DFT results

DFT (PBEsol) gives a 2D slab of MnTiCl6 (isotropic in-plane strain of +1.2%) a mean distance to the closest neighbouring atom of 2.365 angstrom, a distance between the outermost atomic planes of 2.722 angstrom, a minimum first-shell distance around Ti of 2.349 angstrom and a longest Ti–X distance (X = first-shell neighbor) of 2.349 angstrom.
PET-OMat-S+D3(BJ) (machine-learned potential) predicts that ScAlGa2N4 (No. 6) has a lowest zone-center optical phonon frequency (negative if imaginary) of 140.1 cm^-1.
PBE0@PBE gives In3Ga2AlP6 (No. 8) (+2% [100] uniaxial strain, lateral dimensions fixed) a calculated lowest direct bandgap of 2.167 eV.
DFT (r2SCAN) predicts that CuCo7V4O16 (No. 25) has a maximum atom-resolved spin moment of 2.800 μ_B.
PW91 predicts that hexagonal Ni2In has a ΔEf of 0.05 eV per atom.
DFT (PBEsol) gives InGaN2 (P4/mmm) (at 5 GPa) a calculated bandgap energy of 0.00 eV. Measurements on In0.5Ga0.5N (alloy, wurtzite, P63mc) find a band gap of 1.75 eV (film, 295 K, optical absorption).
DFT (PBE) gives NiCoC2O6 (R-3) a maximum atom-resolved spin moment of 2.621 μ_B.
rev-vdW-DF2 gives PtPdSe4 (No. 14) (under uniaxial strain of +2% in the [001] direction) a longest Pt–X distance (X = first-shell neighbor) of 2.480 angstrom and a mean transverse normal strain of -1.200 %.
DFT (LDA) predicts that KTlTeCl6 (No. 131) (under an applied pressure of 4.5 GPa) has a V/N of 23.0 A^3/atom.
rev-vdW-DF2 gives ZnPbO2 (No. 99) a V/N of 16.4 A^3/atom.
MACE-MPA-0 (machine-learned potential) gives Ba2Sr2Sn3Si5 (Cm) (-1% biaxial strain in the (001) plane) a V/N of 27.8 A^3/atom.
hybrid DFT (HSE06) predicts that diamond cubic silicon has a calculated bandgap energy of 1.21 eV. When it is measured, the band gap is 1.17 eV (diamond cubic, 0 K, literature experimental gap versus temperature).
DFT (r2SCAN) gives TaVN2 (No. 25) a ΔEf of -1.31 eV per atom.
DFT (PBEsol) gives RuCu4 (No. 166) a calculated bandgap energy of 0.00 eV.
DFT (PBE) predicts that Ga5AlN6 (No. 8) ((001) plane strained biaxially by +1.2%) has a me* of 0.18 m_e.
DFT (PBE) gives cubic calcium zirconate (No. 221) a me* of 0.52 m_e.
PET-OMat-S (machine-learned potential) predicts that NiRu (No. 25) has a ΔEf of 0.10 eV per atom.
DFT (PBEsol) gives CoNbO4 (No. 65) a ΔEf of -1.99 eV per atom.
GLLB-SC predicts that K4BePAs (No. 160) ([1-100]–[0001] shear strain: +1.12%) has a me* of 0.36 m_e.
DFT (LDA) predicts that a 2D slab of SnBiSbTe4 has a valence band maximum below the vacuum level of 5.12 eV.
DFT (r2SCAN) predicts that Nb3TiO8 (No. 65) has a near-Fermi-level density of states (DOS, window half-width ≈ 0.4 eV) of 0.373 states/eV per atom.
DFT (r2SCAN) gives Sn2S3Se (No. 44) (under uniaxial strain of +2.4% in the [100] direction) a strain energy of 3.047 meV atom⁻¹ and an axial stress under uniaxial loading (tensile positive) of 1.659 GPa.
DFT (r2SCAN) gives TaNbV2O10 (No. 6) a ΔEf of -2.67 eV per atom.
rigid-ion Morse (force field) predicts that ferric oxide (No. 167) has a V/N of 9.5 A^3/atom. Experimentally, it has a volume of 10.06 Å³/atom (diffraction).